Crystal	Space group	System	Method	Remark	Result	experimental value
MnNiS2O8	P-3m1	-	HSE12s	-	electron band mass 5.40 mₑ	-
SnMo2Se4Te2	Cm	-	r²SCAN+rVV10	-	density 6.676 g cm⁻³; ⟨dNN⟩ 2.602 Å; a 13.43 Å; unit-cell edge length b 3.431 Å; unit-cell edge length c 10.69 Å; β (conventional cell) 117.0 °	-
V3Pd2Pt	P4/mmm	-	rSCAN	-	heat of formation -0.33 eV atom⁻¹	-
Hf2MoCo6Al3	P4/mmm	-	mBEEF	-	electronic DOS in a window of about ±0.4 eV centered on the Fermi energy 0.363 states/eV per atom; spin polarization around the Fermi energy 45.44 %; largest on-site spin moment 1.373 μ_B	-
Sc4C2SbAs	P-6m2	-	r²SCAN	-	heat of formation -0.97 eV atom⁻¹	-
InGa3Al3As7	R3m	ε_biax = -1.5% in the (0001) plane	PET-OMat-S+D3(BJ) (machine-learned potential)	-	strain energy per atom 5.022 meV per atom; average of the two in-plane principal stresses (tension taken as positive) -2.301 GPa	-
C6H5NO3	P21/m	pressurized to 2 GPa	CAM-B3LYP	-	theoretical band gap Eg 6.58 eV	-
ScZr4Tl5	P4/mmm	-	r²SCAN	doubtful: the cells may be in different spin or electronic states, so their differences needn't come from the stated change	electronic DOS in a window of about ±0.2 eV centered on the Fermi energy 0.662 states/eV per atom	-
K2OsBr6	Fm-3m	-2% uniaxial strain along [111]	HSE06	doubtful: the cells may be in different spin or electronic states, so their differences needn't come from the stated change	largest on-site spin moment 1.637 μ_B	-
WMo2Ni2	I4mm	-2.4% uniaxial strain parallel to [001]	PET-MAD-S 1.6 (machine-learned potential)	-	average volume per atom 13.5 Å³/atom	-
Pt3S3TeSe2	Cm	ε_biax = +0.8% in the (001) plane	WC	-	theoretical band gap Eg 0.00 eV	-
SrPd5Ge2	Immm	pressurized to 3 GPa	MACE-MPA-0 (machine-learned potential)	-	average volume per atom 17.9 Å³/atom	-
HfSn2NbS8	C2/m	-	r²SCAN	-	electronic DOS in a window of about ±0.4 eV centered on the Fermi energy 0.275 states/eV per atom	-
PbHgSe2	P3m1	-	PET-MAD-S 1.6 (machine-learned potential)	-	minimum optical phonon frequency ω_min at the Γ point (imaginary modes negative) 28.29 cm⁻¹	-
KO	Cmce	+0.75% uniaxial strain parallel to [100]	PET-MAD-S 1.6+D3(BJ) (machine-learned potential)	-	average volume per atom 18.4 Å³/atom	unstrained KO (Cmce): volume 19.10 Å³/atom (diffraction)
HgGa4P4Te	R3m	-	AM05	-	electronic DOS in a window of about ±0.2 eV centered on the Fermi energy 0.073 states/eV per atom	-
CSe2	P42/mnm	at 3 GPa	LDA	-	minimum optical phonon frequency ω_min at the Γ point (imaginary modes negative) 37.12 cm⁻¹	-
Co5CuP	P4/mmm	-	r²SCAN	-	electronic DOS in a window of about ±0.2 eV centered on the Fermi energy 0.879 states/eV per atom; spin polarization around the Fermi energy -63.67 %; largest on-site spin moment 1.983 μ_B	-
SnTeSe4	C2/m	-	PET-MAD-S 1.6+D3(BJ) (machine-learned potential)	-	incompressibility 31 GPa	-
As3Al5N7P	P3m1	-	HSE06	-	theoretical band gap Eg 0.00 eV	-
Ta8Ru3In	P4/mmm	-	LDA	-	theoretical band gap Eg 0.00 eV	-
Pt2CuZn	Pmmm	-	r²SCAN	-	average volume per atom 13.9 Å³/atom	-
Cd2TeSO8	P-4m2	using the Mg2TeSO8 cell parameters	r²SCAN	-	electron band mass 0.56 mₑ	-
Sr3TiGeO7	I4mm	-	HSEsol	-	theoretical smallest direct gap 3.890 eV; directionally averaged hole effective mass (harmonic mean) 1.394 mₑ	-
NaAu3ZrTe4	P-42m	ε_biax = -2.4% in the (100) plane	HSE06	-	theoretical band gap Eg 1.42 eV	-
Zr4Ni5Au3Sn4	P-43m	-	PET-OMat-S (machine-learned potential)	-	heat of formation -0.40 eV atom⁻¹	-
Ta2Re	I4/mmm	-	LDA	-	electronic DOS in a window of about ±0.2 eV centered on the Fermi energy 0.350 states/eV per atom; mean magnitude of the group velocity on the Fermi surface 8.052 10⁵ m/s; shear modulus (VRH average) 134.9 GPa; modulus of elasticity (Hill average) 349.7 GPa; second-order elastic constant C11 488.0 GPa; second-order elastic constant C12 196.8 GPa	-
Nb3MnFe2	P4/mmm	-	GGA-PBEsol	-	total magnetic moment per atom 0.29 μB/atom	-
Mg2Cu3Si-type Mn2Co3Ge	-	ε_biax = -0.5% in the (11-20) plane	HSE06	-	theoretical band gap Eg 0.00 eV	-
Ba4SnGe3O12	P1	-2% biaxial strain in the (001) plane	r²SCAN0	-	theoretical smallest direct gap 5.767 eV	-
Ni4CuAl3	Pmmm	-	HSE03	-	average volume per atom 11.6 Å³/atom	-
Ti5W3C2N2	C2	-	HSE06	-	theoretical band gap Eg 0.00 eV	-